We ran MS2 on ordered Hf$_{0.5}$Zr$_{0.5}$Se$_{2}$ (space group I$\bar{4}$m2) (under an applied pressure of 4.5 GPa) and found that its calculated band gap is 0.0 eV.
When chalcopyrite CuAlS$_{2}$ (uniaxial [100] strain of +2%, laterally clamped) is calculated with revPBE+D3(BJ), the hole mass (harmonic mean over directions) is 0.752 m_e. Experimentally, unstrained CuAlS2 (I-42d) has a hole mass of 1.1 m_e (single crystal, heavy holes, topmost valence band V1, from exciton translation mass 1.0-1.3, exciton reflectivity analysis).
When tetradymite-type Sb$_{2}$SeTe$_{2}$ ((0001) biaxial strain, ε = -0.8%) is calculated with PET-OMAD-S+D3(BJ) (machine-learned potential), the volume is 28 Å³ per atom. Measurements on unstrained Sb2SeTe2 (R-3m) find a volume of 30.32 Å³/atom (302 K, diffraction).
When Ba$_{2}$TiRuO$_{6}$ (space group Fm$\bar{3}$m) (I4/m symmetry prior to optimization) is calculated with SevenNet-l3i5 (machine-learned potential), the volume is 13 Å³ per atom.
When PbCdPF (space group P4/nmm) is calculated with rVV10, the formation energy is -0.9 eV per atom.
We ran DFT (PBEsol) on ordered Ga$_{0.5}$Al$_{0.5}$N (space group Pmn2$_{1}$) (+3% biaxial strain in (100), no Poisson relaxation) and found that its hole mass (harmonic mean over directions) is 0.542 m_e, its energy relative to the unstrained cell is 26.84 meV/atom and its mean in-plane stress, positive in tension is 12.53 GPa.
We ran DFT (r2SCAN) on HfZrTiSiO$_{8}$ (space group P2) and found that its calculated band gap is 3.1 eV.
We ran DFT (PBEsol) on AuNiPdSn (space group P3m1) and found that its density is 12.02 g/cm³, its mean distance to the nearest neighbour is 2.593 Å, its lattice constant a is 3.101 Å, its lattice constant c is 7.979 Å and its mean distance from the Au site to its 12 nearest neighbours is 2.966 Å.